Simulation summary

When brownmillerite Ca2Fe2O5 is calculated with HSEsol, the second-order elastic constant C33 is 242 GPa, the second-order elastic constant C44 is 73.2 GPa and the second-order elastic constant C66 is 69.7 GPa.

We ran r2SCAN meta-GGA on cubic Be3 Mn4 O12 S1 Si3 in P-43n and found that its second-order elastic constant C33 is 169 GPa, its second-order elastic constant C44 is 54.2 GPa and its second-order elastic constant C66 is 54.2 GPa.

When parascandolaite (KMgF3) is calculated with r2SCAN+D4, the second-order elastic constant C33 is 152 GPa, the second-order elastic constant C44 is 50.7 GPa and the second-order elastic constant C66 is 50.7 GPa. Experiment gives KMgF3 (Pm-3m) a C44 of 50 GPa (298 K, ultrasonic pulse superposition).

We ran B3LYP on rock-salt LiH and found that its second-order elastic constant C33 is 75.6 GPa, its second-order elastic constant C44 is 53.0 GPa and its second-order elastic constant C66 is 53.0 GPa. When it is measured, the C44 is 42.4 GPa (single crystal, ultrasonic sound velocity).

We ran r2SCAN0 on orthorhombic CaGeO3 perovskite and found that its second-order elastic constant C33 is 388 GPa, its second-order elastic constant C44 is 149 GPa and its second-order elastic constant C66 is 163 GPa.

When cubic Cr3 Si1 in Pm-3n is calculated with PBE+D3, the second-order elastic constant C33 is 521 GPa, the second-order elastic constant C44 is 154 GPa and the second-order elastic constant C66 is 154 GPa. In experiments on it, the C44 is 128.7 GPa (single crystal, ultrasonic wave speeds).

When KNbO3 in Pm-3m is calculated with optB86b-vdW, the second-order elastic constant C33 is 407 GPa, the second-order elastic constant C44 is 94.9 GPa and the second-order elastic constant C66 is 94.9 GPa. Measurements on it find a C44 of 90 GPa (cubic, high-temperature cubic phase).

We ran OFR2 on hexagonal Be in P6_3/mmc and found that its second-order elastic constant C33 is 385 GPa, its second-order elastic constant C44 is 167 GPa and its second-order elastic constant C66 is 144 GPa. Experiment gives it a C33 of 349 GPa (single crystal), a C44 of 155 GPa (hexagonal, single crystal) and a C66 of 132.8 GPa.

When alunite (KAl3(SO4)2(OH)6) is calculated with DFT-LDA, the second-order elastic constant C33 is 93.6 GPa, the second-order elastic constant C44 is 56.1 GPa and the second-order elastic constant C66 is 77.3 GPa.

When gamma-TiAl in P4/mmm is calculated with revTPSS, the second-order elastic constant C33 is 180 GPa, the second-order elastic constant C44 is 124 GPa and the second-order elastic constant C66 is 43.7 GPa.

When rock-salt NaBr is calculated with DFT-LDA, the second-order elastic constant C33 is 57.6 GPa, the second-order elastic constant C44 is 10.2 GPa and the second-order elastic constant C66 is 10.2 GPa. Measurements on it find a C44 of 9.7 GPa (rock-salt, single crystal, 293 K).

We ran revTPSS on cubic NbC and found that its second-order elastic constant C33 is 710 GPa, its second-order elastic constant C44 is 171 GPa and its second-order elastic constant C66 is 171 GPa. In experiments on it, the C44 is 150 GPa (rock salt, single crystal).

We ran B3LYP on brucite Mg(OH)2 in P-3m1 and found that its second-order elastic constant C33 is 25.0 GPa, its second-order elastic constant C44 is 15.8 GPa and its second-order elastic constant C66 is 55.2 GPa. In experiments on it, the C33 is 46.3 GPa (brucite, trigonal, single crystal, 300 K, Brillouin scattering) and the C44 is 21.7 GPa (brucite, trigonal, single crystal, 300 K, Brillouin scattering).

When rock-salt CsH in Fm-3m is calculated with revPBE, the second-order elastic constant C33 is 15.7 GPa, the second-order elastic constant C44 is 5.9 GPa and the second-order elastic constant C66 is 5.9 GPa.

We ran HSEsol on Ga1 P1 and found that its second-order elastic constant C33 is 148 GPa, its second-order elastic constant C44 is 74.0 GPa and its second-order elastic constant C66 is 74.0 GPa. When it is measured, the C44 is 70.3 GPa (zincblende, 300 K).

When gamma-CuBr in F-43m is calculated with RPBE, the second-order elastic constant C33 is 42.4 GPa, the second-order elastic constant C44 is 17.8 GPa and the second-order elastic constant C66 is 17.8 GPa. As measured, it has a C44 of 14.7 GPa.

When zircon-type YCrO4 is calculated with r2SCAN0, the second-order elastic constant C33 is 347 GPa, the second-order elastic constant C44 is 55.5 GPa and the second-order elastic constant C66 is 17.5 GPa.

When LiCrGe2O6 in P21/c is calculated with HSEsol, the second-order elastic constant C33 is 184 GPa, the second-order elastic constant C44 is 66.0 GPa and the second-order elastic constant C66 is 75.1 GPa.

When monoclinic LaPO4 is calculated with vdW-DF3-opt2, the second-order elastic constant C33 is 188 GPa, the second-order elastic constant C44 is 46.7 GPa and the second-order elastic constant C66 is 45.8 GPa.

We ran revPBE+D3 on wolframite-type InTaO4 and found that its second-order elastic constant C33 is 284 GPa, its second-order elastic constant C44 is 73.4 GPa and its second-order elastic constant C66 is 67.1 GPa.

We ran optB86b-vdW on hcp Gd and found that its second-order elastic constant C33 is 74.3 GPa, its second-order elastic constant C44 is 20.2 GPa and its second-order elastic constant C66 is 23.6 GPa. In the lab, Gd (P63/mmc) shows a C33 of 71.2 GPa (single crystal) and a C44 of 20.8 GPa (single crystal).

When rock-salt LaS in Fm-3m is calculated with optB86b-vdW, the second-order elastic constant C33 is 213 GPa, the second-order elastic constant C44 is 21.9 GPa and the second-order elastic constant C66 is 21.9 GPa.

When cubic Ce1 Sn3 in Pm-3m is calculated with DFT (PBE), the second-order elastic constant C33 is 88.5 GPa, the second-order elastic constant C44 is 42.2 GPa and the second-order elastic constant C66 is 42.2 GPa.

We ran r2SCAN+D4 on C14 TiCr2 and found that its second-order elastic constant C33 is 312 GPa, its second-order elastic constant C44 is 58.7 GPa and its second-order elastic constant C66 is 93.3 GPa.

When CoSb3 skutterudite is calculated with r2SCAN+D4, the second-order elastic constant C33 is 207 GPa, the second-order elastic constant C44 is 58.3 GPa and the second-order elastic constant C66 is 58.3 GPa.

When pyrite FeS2 is calculated with PBE0, the second-order elastic constant C33 is 367 GPa, the second-order elastic constant C44 is 120 GPa and the second-order elastic constant C66 is 120 GPa. In the lab, it shows a C44 of 105.5 GPa (pyrite, single crystal).

When rutile NiF2 in P4_2/mnm is calculated with r2SCAN+D3, the second-order elastic constant C33 is 226 GPa, the second-order elastic constant C44 is 44.5 GPa and the second-order elastic constant C66 is 106 GPa. Measurements on it find a C33 of 220.8 GPa (300 K, ultrasonic pulse superposition), a C44 of 46.5 GPa (300 K, ultrasonic pulse superposition) and a C66 of 99.4 GPa (300 K, ultrasonic pulse superposition).

We ran r2SCAN+D3 on chalcopyrite ZnGeP2 in I-42d and found that its second-order elastic constant C33 is 139 GPa, its second-order elastic constant C44 is 72.8 GPa and its second-order elastic constant C66 is 71.7 GPa.

We ran optB86b-vdW on rock-salt HfC in Fm-3m and found that its second-order elastic constant C33 is 536 GPa, its second-order elastic constant C44 is 171 GPa and its second-order elastic constant C66 is 171 GPa. In the lab, it shows a C44 of 180 GPa (B1 NaCl, 298 K).

When monoclinic PbCrO4 is calculated with r2SCAN+D3 (remark: D3 may have made this false), the second-order elastic constant C33 is 80.0 GPa, the second-order elastic constant C44 is 27.4 GPa and the second-order elastic constant C66 is 17.9 GPa.

When EuO in Fm-3m is calculated with rev-vdW-DF2, the second-order elastic constant C33 is 226 GPa, the second-order elastic constant C44 is 56.0 GPa and the second-order elastic constant C66 is 56.0 GPa. Experimentally, it has a C44 of 54.2 GPa (single crystal, 78 K, ultrasonic velocities).

When monoclinic Mn1 O4 W1 in P2/c is calculated with B3LYP, the second-order elastic constant C33 is 260 GPa, the second-order elastic constant C44 is 55.7 GPa and the second-order elastic constant C66 is 18.8 GPa.